HSE12s run on InGaAsBi (space group #156) finished: calculated electronic band gap = 0.0 eV
HSE12 run on VWIrPt (space group #47) finished: calculated electronic band gap = 0.0 eV
r²SCAN run on AgTl2GaF6 (space group P-3m1) finished: calculated electronic band gap = 3.8 eV
PBEsol run on Ag (elemental silver), -1% uniaxial strain along [110] finished: calculated electronic band gap = 0.0 eV [measured: unstrained Ag (Fm-3m): band gap = 0 eV (a metal, no gap)]
LDA run on NbTiSi (space group #139) finished: calculated electronic band gap = 0.0 eV
HSE06 run on GaSi2Ge (space group R3m) finished: calculated electronic band gap = 0.0 eV
N12-SX run on Al3P2As (space group #156), at 3 GPa finished: calculated electronic band gap = 2.1 eV
r²SCAN run on Cd2NF (space group #141) finished: calculated electronic band gap = 0.0 eV [measured: Cd2NF (alloy, Fm-3m): optical gap = 2.48 eV (298 K, UV-vis diffuse reflectance)]
BEEF-vdW run on SrGaAs (space group P3m1) finished: calculated electronic band gap = 0.6 eV
PBEsol0 run on MgHgS2 (space group #160), at 1 GPa finished: calculated electronic band gap = 2.3 eV
WC run on RhAsTe (space group #31) finished: calculated electronic band gap = 0.0 eV
LDA run on CdSe (cadmium selenide) (space group #136) finished: calculated electronic band gap = 0.4 eV [measured: CdSe (phase not stated): band gap = 1.74 eV (bulk, direct)]
PBEsol0 run on GeSe2O6 (space group #14), +0.5% biaxial strain in the (100) plane finished: calculated electronic band gap = 6.5 eV [measured: unstrained GeSe2O6 (P21/c): band gap = 5.27 eV (powder, optical diffuse reflectance)]
DD-r2SCANH run on CdHgZn2S4 (space group R3m), -1.5% uniaxial strain along [11-20] finished: calculated electronic band gap = 2.0 eV
TASK run on Cs3Br2Cl (space group Cmcm) finished: calculated electronic band gap = 7.6 eV
r2SCAN+rVV10+SOC run on GaB4As3PSb (space group #1) finished: calculated electronic band gap = 1.0 eV
HSE06 run on Y2O2Te (space group I4/mmm) finished: calculated electronic band gap = 1.6 eV
PBE0 run on In3Al2PSb4 (space group R3m), +1% biaxial strain in the (0001) plane finished: calculated electronic band gap = 0.9 eV
r2SCAN+rVV10 run on ZnAsP (space group #5) finished: calculated electronic band gap = 0.9 eV
MN15 run on ZrOTe (space group #129) finished: calculated electronic band gap = 2.7 eV
HISS run on Ba4Zr3O10 (space group #139) finished: calculated electronic band gap = 5.6 eV
HISS run on Sn3Ge2 (space group #160) finished: calculated electronic band gap = 0.0 eV
TASK run on CoSiO3 (cobalt metasilicate) (space group #51) finished: calculated electronic band gap = 0.9 eV
PBE0 run on Sr4GeSeI2 (space group #10), on the lattice of Sr4GeTeI2 finished: calculated electronic band gap = 1.4 eV